First-principles data

Compound, Symmetry, System, Theory, Remark, Result, observed
trigonal RePt2, P-3m1, -, DFT (r2SCAN), -, bulk modulus B_0 308 GPa, -
rhombohedral Sb2TeSe2, R3m, -, G0W0 with spin-orbit coupling, -, computed band gap 0.29 eV, -
monoclinic Li2Si2O3Se2, P2, -, DFT (r2SCAN), -, volume per atom 18.7 Å³/atom, -
tetragonal CdBeSiS4, I-4, -, r2SCAN+rVV10, -, total magnetic moment per atom 0.00 Bohr magnetons per atom, -
W12Ni23, Pmm2, no spin, DFT (r2SCAN), -, crystallographic density D_x 13.66 g/cm3; crystal binding energy relative to isolated atoms 5.76 eV atom⁻¹; total density of states (TDOS) at E_F 0.557 per eV per atom, -
orthorhombic Mg6Zn11As2Te14, Fmm2, "neutral missing zinc atom (VZn), Zn-rich conditions", DFT (r2SCAN), -, E_form 0.95 eV, -
CoPd9, P4/mmm, interstitial H, DFT (r2SCAN), -, binding energy of an extra hydrogen atom to the host lattice 0.21 eV; volume change on inserting one H atom 5.1 Å3; change in total cell magnetisation on addition of one hydrogen atom -0.68 μ_B; net moment loss −ΔM on addition of one H atom 0.68 μ_B, -
LaHf6N9, P-31m, -, DFT-PBEsol, -, volume per atom 14.3 Å³/atom, -
triclinic Mg10V2O13, P-1, -, DFT (r2SCAN), -, shear modulus μ 123 GPa; E 295 GPa, -
tetragonal NbPt2Zn, I4/mmm, -, DFT (r2SCAN), -, volume per atom 15.4 Å³/atom, -
trigonal Na2Pt2In, P-3m1, -, r2SCAN+rVV10, -, volume per atom 21.2 Å³/atom, -
Ni2Np7O16, I41/amd, -, r2SCAN+U, -, volume per atom 12.8 Å³/atom, -
Sn2SiSe4, Pnma, -, DFT (r2SCAN), -, crystallographic density D_x 4.60 g/cm3; decomposition energy (negative if stable) 44 meV per atom; crystal binding energy relative to isolated atoms 3.48 eV atom⁻¹, -
monoclinic BaCuN, C2/c, -, DFT (r2SCAN), -, volume per atom 20.6 Å³/atom, volume = 20.67 Å³/atom (diffraction)
KLaTeSe, R3m, neutral Se vacancy, r2SCAN+rVV10, -, net moment change per monovacancy (ΔM_vac) 1.07 μ_B, -
Ti8SnSi15O48, P1, -, DFT (r2SCAN), -, crystallographic density D_x 3.29 g/cm3; decomposition energy (negative if stable) 47 meV per atom; crystal binding energy relative to isolated atoms 6.46 eV atom⁻¹, -
(01-13) trigonal Ti2TaO2N surface, P3121, -, DFT (r2SCAN), -, E_vac − E_F 3.68 eV, -
TbCuSeS, P21/c, -, hybrid DFT (HSE06), 4f levels left out, computed band gap 1.75 eV, -
orthorhombic ordered Mg0.25Cd0.5Zn0.25O, Imma, -, "the study of doping limits (r2SCAN, against HSE06's band edges)", -, n-type doping limit below the conduction band minimum -0.79 eV; p-type doping limit above the VBM 0.52 eV, -
1T-PtSe2, P-3m1, -, r2SCAN+rVV10, -, bulk modulus B_0 46 GPa, -
KYPt4, F-43m, -, DFT (r2SCAN), -, volume per atom 18.9 Å³/atom, -
(0001) beta-indium monoselenide surface, -, -, DFT (r2SCAN), -, ionization potential (IP) 5.95 eV, -
(111) cubic Sr2In2S3 surface, I213, -, r2SCAN+rVV10, -, surface energy σ 0.57 J/m^2, -
rhombohedral VW8In, R3m, -, DFT (r2SCAN), the magnetic order is undecided, total magnetic moment per atom 0.00 Bohr magnetons per atom, -
rhombohedral CaAl2Si2As2, R-3m, -, HSE06+D3, -, volume per atom 21.4 Å³/atom, -
CsTh6Zn2Al7Si7As2, P-6m2, no spin, DFT (r2SCAN), -, crystallographic density D_x 6.47 g/cm3; crystal binding energy relative to isolated atoms 4.66 eV atom⁻¹; total density of states (TDOS) at E_F 0.469 per eV per atom, -
Ta9Nb2Tl, P4/nmm, no spin, DFT (r2SCAN), -, volume per atom 18.8 Å³/atom, -
monoclinic ZrSnO3, P21/c, -, G0W0 from r2SCAN, -, computed difference between the direct and fundamental G0W0 band gaps without excitonic effects 0.11 eV, -
AgCoP2S6, C2, -, r2SCAN+rVV10, -, formation enthalpy -0.29 eV atom⁻¹, -
triclinic Rb2Os2O9, P1, -, hybrid DFT (HSE06), -, computed band gap 2.78 eV, -
(211) tetragonal LiRh2Si2 surface, P4/mbm, slab: large, RPBE, -, RPBE-calculated hydrogen adsorption energy ΔE_H* -0.23 eV; RPBE-calculated sulfur adsorption energy ΔE_S* -1.43 eV; hydrogen adsorption energy minus sulfur adsorption energy calculated with the RPBE functional 1.21 eV, -
(111) cubic Fe2AlSi surface, Fm-3m, -, DFT (r2SCAN), -, surface energy σ 1.85 J/m^2, -